Simulation summary

| Formula | Space group | Case | expt. | Functional | Remark | Result |
|---|---|---|---|---|---|---|
| ZrTi₂CrN₄ | P2/m | - | - | PET-OMat-S (machine-learned potential) | - | cell volume per atom 10 Å³ per atom |
| C | Fd-3m | - | volume = 5.67 Å³/atom (293 K, diffraction) | RPBE | - | cell volume per atom 6 Å³ per atom |
| Hg₃SeTe₂ | P3m1 | - | - | PET-OMAD-S+D3(BJ) (machine-learned potential) | - | enthalpy of formation -0.1 eV/atom |
| WNbS2Se2 | P3m1 | - | - | r2SCAN | - | D(E) averaged from about 0.2 eV below to about 0.2 eV above EF 0.451 states/eV per atom |
| Pb2ZrRuO6 | Amm2 | - | - | PBEsol | - | D(E) averaged from about 0.2 eV below to about 0.2 eV above EF 0.350 states/eV per atom; degree of spin polarisation around EF 2.06 % |
| PdAg3Au2Sn2 | Pm | - | - | PBE | - | mass density 11.69 g/cc; mean NN distance 2.923 angstrom; unit-cell edge length a 5.196 angstrom; b 4.783 angstrom; length of lattice vector c 6.067 angstrom; angle β between the conventional lattice vectors a and c 90.43 deg |
| Mg2Zn2S3Se | P3m1 | +2.4% biaxial strain in the (10-10) plane, other dimensions held | - | r2SCAN | - | calculated energy gap 2.4 eV |
| Cu₃Na₃P₂ | Pmmm | - | - | MACE-MPA-0 (machine-learned potential) | - | enthalpy of formation 0.1 eV/atom |
| bcc Au | - | - | - | r2SCAN | - | D(E) averaged from about 0.2 eV below to about 0.2 eV above EF 0.274 states/eV per atom; mean magnitude of the group velocity on the Fermi surface 14.60 10⁵ m/s |
| TaNSe | P2₁/c | - | - | LDA | - | softest optical mode frequency at q = 0 (negative if unstable) 88.00 cm^-1 |
| AlB2-type Al₂Th | - | - | - | PBEsol | - | second-order elastic constant C13 67.26 GPa; second-order elastic constant C33 102.3 GPa; second-order elastic constant C44 82.45 GPa; νH 0.224; longitudinal wave velocity of the polycrystalline aggregate 5.013 km/s; shear sound speed (polycrystalline) 2.989 km/s |
| FeMnCaP₂ | I4̄m2 | +2% (001) biaxial strain | - | PET-OMat-S (machine-learned potential) | - | strain energy 9.154 meV atom⁻¹; mean in-plane stress σ∥ (positive = tensile) 4.846 GPa |
| HfBa₄O₆ | R3̄c | +1% (0001) biaxial strain | - | PBE | - | calculated minimum direct energy gap 3.172 eV |
| fluorite-type CoSi₂ | Fm3̄m | - | - | optB88-vdW | without LO-TO splitting | ω_max(Γ) 324 cm^-1 |
| FeMnTe₂ | P3̄m1 | uniaxially strained by +0.5% along [0001] | - | CHGNet 0.3.0 (machine-learned potential) | - | cell volume per atom 20 Å³ per atom |
| Co₄CuZnS₈ | F4̄3m | - | - | PBE | - | enthalpy of formation -0.5 eV/atom |
| Ni₅CoPtMn | Pmmm | - | - | r2SCAN | - | magnetization M 1.2 μB/atom |
| HfNbSi2C4 | P3m1 | - | - | PBEsol | - | D(E) averaged from about 0.4 eV below to about 0.4 eV above EF 0.266 states/eV per atom |
| NbTaAg₂O₆ | R3 | +3.6% (0001) biaxial strain | - | PBEsol | - | cell volume per atom 12 Å³ per atom |
| trigonal Se | P3₂21 | at a pressure of 1.5 GPa | - | SCAN | doubtful: it includes the strain energy of another functional's geometry | enthalpy difference with respect to the P3121 structure -0.130 meV atom⁻¹ |
| Pt₂NbS₂Te₄ | P3m1 | -1% (0001) biaxial strain | - | PBE+D3(BJ) | - | lattice strain Δd/d0 of the (0001) planes 1.571 % |
| InAlN₂ | Cm | - | - | vdW-DF2 | - | conduction-band effective mass 0.19 m_0 |
| AlGaIn₂N₄ | Cm | +2.25% uniaxial deformation along [100], cell otherwise fixed | - | PBE | - | mean NN distance 2.004 angstrom; minimum distance from N to its nearest neighbors 1.943 angstrom; longest N bond length in the first coordination shell 2.211 angstrom |
| MgO | P4/mmm | - | - | optB88-vdW | - | directionally averaged hole effective mass (harmonic mean) 3.084 m_0 |